Simulation summary

In experiments on SiO2 (phase not stated), the band gap is 8.6 eV. At the LDA level, tetragonal SiO₂ (silicon(IV) oxide) (I4₁/amd, No. 141) shows a computed band gap of 6.35 eV.

According to PBEsol, InAlP2 (Cm) has a formation energy of -0.38 eV per atom.

As measured, unstrained ZrOS (P213) has a volume of 15.40 Å³/atom (diffraction). At the MACE-MPA-0 (machine-learned potential) level, tetragonal ZrOS (P4/nmm) (-1.2% biaxial strain in the (110) plane) shows a volume of 13.7 Å³ per atom.

At the SCAN level, BeHfSi (P63/mmc) shows a computed band gap of 0.00 eV.

According to revPBE, hexagonal Ti₃Co₃Ge₂Si (P-6, No. 174) (biaxially strained by +2% in the (0001) plane) has a computed band gap of 0.00 eV.

At the r2SCAN level, trigonal TaWC₂ (P3m1, No. 156) shows a density of states within about 0.2 eV of the Fermi level of 0.554 states/eV per atom and a mean Fermi velocity of 3.854 10⁵ m/s.

According to PBEsol, rhombohedral GaAl₆N₇ (R3m, No. 160) has a computed smallest direct gap of 3.219 eV.

At the LDA level, Pb2BiTaO6 (Pmm2) shows an electron effective mass of 0.49 electron masses.